Calculated properties

## Zr11C8 (space group C2/m), no spin
r²SCAN results
average volume per atom: 15.2 Å3/atom

## monoclinic Hg13Se2 (space group C2/m, no. 12), no spin
r2SCAN+rVV10 results
average volume per atom: 25.8 Å3/atom

## NbCoGe (space group Pnma)
r²SCAN results
average volume per atom: 14.0 Å3/atom

## monoclinic Ti3Ru3PtAu (space group P2/m, no. 10)
r²SCAN results
average volume per atom: 15.0 Å3/atom

## hexagonal TiMoN2 (space group P6_3/mmc, no. 194)
r²SCAN results
average volume per atom: 9.8 Å3/atom

## orthorhombic zinc silicon nitride
r²SCAN results
average volume per atom: 10.3 Å3/atom

## trigonal NaLa2S3 (space group P-3m1, no. 164)
r²SCAN results
average volume per atom: 25.5 Å3/atom

## breithauptite (nickel monoantimonide)
r²SCAN results
average volume per atom: 17.1 Å3/atom
lab value: volume = 17.28 Å³/atom (diffraction)

## monoclinic CaHf2SnS6 (space group C2/m, no. 12)
r2SCAN+rVV10 results
average volume per atom: 24.5 Å3/atom

## trigonal NiCuZn2Sb (space group P3m1, no. 156)
r2SCAN+rVV10 results
average volume per atom: 15.4 Å3/atom

## NaCl-type neodymium(III) nitride, no spin
r²SCAN results
average volume per atom: 17.1 Å3/atom
lab value: NdN (Fm-3m): volume = 17.18 Å³/atom (diffraction)

## Na3LiMo6Se8 (space group P1)
r²SCAN results
average volume per atom: 20.4 Å3/atom